Formula; Space group; System; Method; Remark; Result; observed
Al2 B2 Ni1; No. 127; -; HSE06; -; lowest optical-branch frequency at the BZ center (negative for an imaginary mode) 184.2 cm⁻¹; -
Ga2 Ir2 Pb1; No. 194; -; MACE-MPA-0 (machine-learned potential); -; "stiffness matrix element C44 56.97 GPa; νH 0.366; polycrystalline longitudinal sound velocity 3.543 km/s; isotropic aggregate VS 1.630 km/s; ΘD (elastic) 202.6 K"; -
H6 Sn1 Zn1; No. 148; -; LDA; -; D(E) averaged from about 0.2 eV below to about 0.2 eV above EF 0.129 states/eV per atom; -
C16H8O3; P212121; -; PBE0-1/3; -; theoretical Eg 5.05 eV; -
O1 Zn1; No. 221; -; SevenNet-0 (machine-learned potential); -; mean atomic volume 9.7 Å3/atom; O1 Zn1 (P63mc): volume = 11.90 Å³/atom (298 K, diffraction)
C14H8Hg2I4S6; No. 2; -; rVV10; -; electron effective mass 1.95 m_0; -
Fe7 Ni1; No. 47; -; PBEsol; -; "D(E) averaged from about 0.2 eV below to about 0.2 eV above EF 1.180 states/eV per atom; degree of spin polarisation around EF -11.56 %; maximum site-projected spin moment 2.539 Bohr magnetons"; -
Ni1 Ru5 Si6; No. 12; +2% uniaxial strain along [010]; PBEsol+DMFT; -; "largest screened d-shell local moment in the paramagnetic phase 0.126 Bohr magnetons; largest instantaneous d-shell magnetic moment 1.407 Bohr magnetons; quasiparticle mass enhancement 1.145"; -
Hf4ZrTiN4O6; Cm; at 2 GPa; M06-2X; -; theoretical Eg 6.40 eV; -
Bi1 Ga1 S1; No. 12; +1% biaxial strain in the (100) plane; r2SCAN+D3(BJ); -; "E(ε) − E(0) 0.877 meV atom⁻¹; half-trace of the in-plane stress tensor (compression negative) 0.586 GPa"; -
C5 Nb6 S1; No. 162; -; r²SCAN; -; theoretical Eg 0.00 eV; -
Br5 Cl1 Cs2 Ti1; No. 107; on the lattice of Cs2HfClBr5; PBEsol; -; "stiffness matrix element C33 13.53 GPa; stiffness matrix element C44 5.95 GPa; νH 0.249; polycrystalline longitudinal sound velocity 1.901 km/s; isotropic aggregate VS 1.099 km/s; ΘD (elastic) 111.7 K"; -
Ta2Si; I4/mcm; -; HISS; -; mean atomic volume 15.9 Å3/atom; -
rhombohedral ErOF; -; +2% biaxial strain in the (0001) plane; PBEsol; -; magnetization M 1.00 μ_B/atom; -
C2 In4 S1 Se1; No. 82; -; SOGGA; -; theoretical smallest valence-to-conduction band gap at the same k-point 0.510 eV; -
Ge1 Sc4 Sn3; No. 25; -3% uniaxial strain along [001]; r²SCAN; -; "D(E) averaged from about 0.2 eV below to about 0.2 eV above EF 0.548 states/eV per atom; E(ε) − E(0) 11.50 meV atom⁻¹; uniaxial normal stress (compression negative) -5.385 GPa"; -
Cd2 Ge1 N4 Si1; No. 121; on the lattice of Zn2GeSiN4; LDA; doubtful; hole conductivity effective mass (directional harmonic mean) 1.820 m_0; -
Al1 O3 Si1; No. 162; +1.5% biaxial strain in the (0001) plane, other dimensions held; vdW-DF2; -; "hole conductivity effective mass (directional harmonic mean) 0.925 m_0; E(ε) − E(0) 6.290 meV atom⁻¹; half-trace of the in-plane stress tensor (compression negative) 5.504 GPa"; -
Al1 O2 S1 Y1; No. 99; -3.6% biaxial strain in the (001) plane; HSE06; -; out-of-plane strain ε⊥ for the (001) orientation 2.514 %; -
C4H10N2O4; P212121; -0.5% biaxial strain in the (001) plane; EV93; -; theoretical smallest valence-to-conduction band gap at the same k-point 4.919 eV; unstrained C4H10N2O4 (P212121): optical gap = 5.1 eV (single crystal, UV-vis absorbance and diffuse reflectance edge)
S; No. 15; at 4 GPa; HSE06+D3; -; mean atomic volume 21.5 Å3/atom; S (Fddd) at ambient pressure: volume = 25.52 Å³/atom (diffraction)
Bi3 Ga1 S3 Te3; No. 6; +2.4% biaxial strain in the (001) plane, other dimensions held; rev-vdW-DF2; -; theoretical smallest valence-to-conduction band gap at the same k-point 0.559 eV; -
C16H11IO; P1; at 1 GPa; rVV10; -; mean atomic volume 10.0 Å3/atom; -
Fe5 Ni3 Pd1 Pt1; No. 38; -; HSE12s; -; theoretical Eg 0.00 eV; -